First-principles data

Formula; Symmetry; Case; lab value; Theory; Remark; Result
BaIrSnO₆; P312, No. 149; -; -; DFT-r2SCAN; not the ground state; largest on-site spin moment 1.321 μ_B
ZrAl₂B₆; R3̄m, No. 166; -; -; DFT-HSE06; doubtful: it includes the strain energy of another functional's geometry; E_f -0.29 eV per atom
SnPt₂S₄Se₂; P3m1, No. 156; -1.5% [11̄00] uniaxial strain; -; rVV10; -; softest optical mode frequency at q = 0 (negative if unstable) 24.74 cm-1
CaMg₂NSb; P4/mmm, No. 123; -; -; DFT (LDA); -; E_f -0.97 eV per atom
CdS; Pmmn, No. 59; -; CdS (wurtzite, P63mc): thermal conductivity = 0.16 W/(cm K) (298 K); DFT-PBEsol; -; "softest optical mode frequency at q = 0 (negative if unstable) 30.21 cm-1; mean phonon thermal conductivity κ_ph at a temperature of 300 K 3.414 W/mK; lattice thermal conductivity (κ_xx + κ_yy + κ_zz)/3 at 300 K with one isotope per element 3.457 W/mK"
ordered Ga₀.₅Al₀.₅N; P4/mmm, No. 123; -3% [100] uniaxial strain; -; SCAN0; -; calculated energy gap 3.47 eV
SrCo₂Ga₂; I4/mmm, No. 139; -; -; DFT-r2SCAN; -; volume per atom 17.9 Å^3/atom
InGa3AlSb5; Imm2; -; -; PET-OMat-S (machine-learned potential); -; "Hill-averaged shear modulus G_H 25.17 GPa; VRH Young's modulus 63.00 GPa; Poisson's ratio (Hill) 0.252; Vickers hardness H_V from an empirical formula 3.800 GPa; polycrystalline P-wave velocity 3.860 km s⁻¹; shear sound speed (polycrystalline) 2.223 km s⁻¹"
MoWSi2C4; P3m1; -; -; AM05; -; mean density of states in a window of roughly ±0.2 eV centred on E_F 0.439 states/eV per atom
Cu2In; Cmcm; +1% biaxial strain in the (001) plane; -; DFT-HSE06; -; volume per atom 15.6 Å^3/atom
AuIn2; Fm-3m; -0.5% biaxial strain in the (110) plane; -; DFT-HSE06; -; softest optical mode frequency at q = 0 (negative if unstable) 113.0 cm-1
Heusler MnFe₂Si; -; -; volume = 10.92 Å³/atom (diffraction); SevenNet-l3i5 (machine-learned potential); -; volume per atom 10.9 Å^3/atom
OsAs₄; C222₁, No. 20; -; -; DFT-r2SCAN; without LO-TO splitting; highest Γ-point phonon frequency 305 cm-1
IF₃; Cmc2₁, No. 36; 2 GPa; -; DSH; -; calculated energy gap 4.41 eV
AlB2As3; Cm; -; -; DFT-HSE06; -; "length of lattice vector a 6.178 Å; unit-cell parameter b 3.567 Å; c-axis lattice parameter 8.988 Å; density ρ 4.584 g/cm³; mean nearest-neighbour distance 2.127 Å; average distance from As to its 3 nearest neighbors 2.177 Å"
Mg2SiO4; Cmc21; at 10 GPa; Mg2SiO4 (Pnma) at ambient pressure: volume = 10.36 Å³/atom (295 K, diffraction); MS1; -; volume per atom 8.3 Å^3/atom
MgHgZnTe₃; Cm, No. 8; -; -; PET-OMAD-S (machine-learned potential); -; "Hill-averaged shear modulus G_H 13.64 GPa; VRH Young's modulus 36.77 GPa; Poisson's ratio (Hill) 0.348; polycrystalline P-wave velocity 3.165 km s⁻¹; shear sound speed (polycrystalline) 1.527 km s⁻¹; θ_D from elastic constants 161.2 K"
BaZrSe₃; Cmmm, No. 65; -; -; HLE16; -; calculated energy gap 0.67 eV
PbO₂; I4₁/amd, No. 141; -; -; DFT-HSE06; -; calculated lowest direct band-gap energy E_dir 1.340 eV
Ge4SF6; R3; at 6 GPa; -; rVV10; doubtful: it relaxed to a cell whose proportions differ from the given one's by over 8%; softest optical mode frequency at q = 0 (negative if unstable) 81.44 cm-1
Al₇PSb₆; I4̄m2, No. 119; -; -; DFT-HSE06; -; calculated energy gap 1.48 eV
PbIn4P4Se; R3m; on the lattice of CdIn4P4Se; -; DFT-HSE06; -; calculated energy gap 0.93 eV
Ba2Lu2O5; P4/mmm; +1.5% biaxial strain in the (001) plane; -; DFT-r2SCAN; -; calculated energy gap 2.40 eV
Mo2Ru3Ni; P3m1; +2.25% shear strain between [11-20] and [1-100]; -; DFT-HSE06; -; calculated energy gap 0.00 eV
MgSc₂ZrO; P4/mmm, No. 123; -; -; DFT-HSE06; -; mean density of states in a window of roughly ±0.4 eV centred on E_F 0.503 states/eV per atom
ordered Mg₀.₅Cd₀.₂₅Zn₀.₂₅S; R3m, No. 160; -; -; r2SCAN+SOC; doubtful: it includes the strain energy of another functional's geometry; E_f -1.19 eV per atom
SrRuP; P4/nmm, No. 129; biaxially strained by -0.8% in the (001) plane; -; DFT-HSE06; without LO-TO splitting; highest Γ-point phonon frequency 383 cm-1
HfNbC; Fmmm, No. 69; -; -; PET-OMat-S (machine-learned potential); -; incompressibility 215 GPa
BaNiIn; P6₃/mmc, No. 194; -; -; r2SCAN+rVV10; -; volume per atom 28.2 Å^3/atom
Rb₂HfCl₆; R3̄, No. 148; -; -; DFT-r2SCAN; -; E_f -2.30 eV per atom
ordered PtTe₀.₅S₀.₅Se; C2/m, No. 12; -; -; r2SCAN+D3(BJ); -; "mean density of states in a window of roughly ±0.4 eV centred on E_F 0.236 states/eV per atom; Γ-point frequency of the computational cell's topmost phonon branch 325.4 cm-1"
ordered Ti₁.₅Hf₀.₅AlC; P3m1, No. 156; -; -; DFT-r2SCAN; without LO-TO splitting; highest Γ-point phonon frequency 638 cm-1